{"formula": "Ir7NiSn2Ge2", "sg": "Cm", "xc": "N12", "remark": "doubtful: it includes the strain energy of another functional's geometry", "ΔEf [eV/atom]": -0.2}
{"formula": "Mg3NiO4", "sg": "Cmmm", "xc": "HSE06 hybrid DFT", "ΔEf [eV/atom]": -2.5}
{"formula": "YRu4Sn6", "sg": "I-42m", "xc": "HSE06 hybrid DFT", "remark": "doubtful: it includes the strain energy of another functional's geometry", "ΔEf [eV/atom]": -0.4}
{"formula": "ordered ZnS0.5Se0.5", "sg": "Pmn21", "xc": "HSE06 hybrid DFT", "ΔEf [eV/atom]": -0.9}
{"formula": "Ta2NbAsP2", "sg": "Amm2", "xc": "r²SCAN+D3(BJ)-ATM", "ΔEf [eV/atom]": -1.0}
{"formula": "ordered ZnSnSi0.5Ge0.5O5", "sg": "C2", "xc": "r2SCAN meta-GGA", "ΔEf [eV/atom]": -2.0}
{"formula": "Sc3RhCo2Ge3", "sg": "Amm2", "xc": "N12", "remark": "doubtful: it includes the strain energy of another functional's geometry", "ΔEf [eV/atom]": -0.9}
{"formula": "ScTi2Fe3", "sg": "P4/mmm", "xc": "r2SCAN meta-GGA", "ΔEf [eV/atom]": -0.1}
{"formula": "CoPtSe4", "sg": "P2/m", "xc": "DFT (PBEsol)", "remark": "doubtful: it includes the strain energy of another functional's geometry", "ΔEf [eV/atom]": -0.4}
{"formula": "Fe6Mn2Co", "sg": "R-3", "xc": "HSE06 hybrid DFT", "remark": "doubtful", "ΔEf [eV/atom]": 0.0}
{"formula": "Ga2S3", "sg": "I41md", "experiment": "Ga2S3 (Cc): formation enthalpy = -516 kJ/mol (298 K, thermochemical tables)", "xc": "vdW-DF-cx", "remark": "doubtful: it includes the strain energy of another functional's geometry", "ΔEf [eV/atom]": -0.7}
{"formula": "Na2ThF6", "sg": "P321", "xc": "DFT (PBEsol)", "ΔEf [eV/atom]": -3.6}
{"formula": "K2SrZn2Se2S2", "sg": "Cm", "xc": "PBEsol+D3(BJ)", "remark": "doubtful: it includes the strain energy of another functional's geometry", "ΔEf [eV/atom]": -1.3}
{"formula": "VS2N3Cl2", "sg": "P-1", "xc": "r2SCAN meta-GGA", "remark": "doubtful: it includes the strain energy of another functional's geometry", "ΔEf [eV/atom]": -0.4}
{"formula": "ordered Ba1.5Sr0.5LaO3", "sg": "C2", "xc": "DFT (PBEsol)", "ΔEf [eV/atom]": -2.8}
{"formula": "CaLa2As2", "sg": "P4/mbm", "xc": "PET-OMat-S (machine-learned potential)", "ΔEf [eV/atom]": -1.2}
{"formula": "Pd6HfGe4", "sg": "P-6m2", "xc": "WC", "remark": "doubtful: it includes the strain energy of another functional's geometry", "ΔEf [eV/atom]": -0.5}
{"formula": "MgSnGe2O6", "sg": "R3", "xc": "DFT-LDA", "ΔEf [eV/atom]": -1.9}
{"formula": "ordered ZrNbFe2As0.5P1.5", "sg": "Pm", "xc": "MS0", "remark": "doubtful: it includes the strain energy of another functional's geometry", "ΔEf [eV/atom]": -0.8}
{"formula": "BaTiRhP2", "sg": "I-4m2", "xc": "BEEF-vdW", "remark": "doubtful: it includes the strain energy of another functional's geometry", "ΔEf [eV/atom]": -1.1}
{"formula": "Mg2ZnO3", "sg": "P4/nmm", "xc": "SevenNet-l3i5 (machine-learned potential)", "ΔEf [eV/atom]": -2.2}
{"formula": "MgPtIn", "sg": "I4mm", "xc": "DFT (PBEsol)", "ΔEf [eV/atom]": -0.5}
{"formula": "Hf2TaCo4Ge2Si2", "sg": "Imm2", "xc": "DFT (PBEsol)", "ΔEf [eV/atom]": -0.7}
{"formula": "Pt4NiGa", "sg": "Cmmm", "xc": "OFR2", "remark": "doubtful: it includes the strain energy of another functional's geometry", "ΔEf [eV/atom]": -0.3}
{"formula": "In4Ga2Te3Se3", "sg": "Cm", "case": "atomically thin sheet, 1 layer", "xc": "rVV10", "ΔEf [eV/atom]": -0.3}
{"formula": "Ga2In4AsSb5", "sg": "Pmm2", "xc": "r2SCAN meta-GGA", "ΔEf [eV/atom]": -0.2}
{"formula": "Hg2ZnTe3", "sg": "Cc", "xc": "N12", "remark": "doubtful: it includes the strain energy of another functional's geometry", "ΔEf [eV/atom]": -0.2}
{"formula": "Cs4H3Br", "sg": "Pmmm", "xc": "rMS-RPBEl", "remark": "doubtful: it includes the strain energy of another functional's geometry", "ΔEf [eV/atom]": -0.5}
{"formula": "Mn4CoNi15", "sg": "P4/mmm", "xc": "DFT-LDA", "remark": "doubtful: it includes the strain energy of another functional's geometry", "ΔEf [eV/atom]": 0.0}
{"formula": "Pt8PdAl2", "sg": "C2/m", "xc": "WC", "remark": "doubtful: it includes the strain energy of another functional's geometry", "ΔEf [eV/atom]": -0.5}
{"formula": "UPtSn", "sg": "P-62m", "xc": "MACE-MPA-0 (machine-learned potential)", "ΔEf [eV/atom]": -0.5}
{"formula": "Ni6SnSe2", "sg": "I4mm", "xc": "SevenNet-0 (machine-learned potential)", "ΔEf [eV/atom]": -0.2}